Calculated properties

According to DFT (PBEsol), hexagonal chromium disilicide has a mean atomic volume of 11.6 A^3/atom. Experiment gives it a volume of 12.02 Å³/atom (diffraction).
According to rev-vdW-DF2, In2GaAlAs4 (I-4) has a mean atomic volume of 26.4 A^3/atom.
According to PBE+D3, AsTe (Fm-3m) (+1.6% uniaxial strain along [111]) (remark: without LO-TO splitting) has a maximum zone-center phonon frequency (no LO-TO splitting) of 141 1/cm.
At the PET-OMAD-S (machine-learned potential) level, ordered Sn0.7Si0.3 (Imm2) (ε_biax = -2% in the (001) plane) shows a mean atomic volume of 23.5 A^3/atom.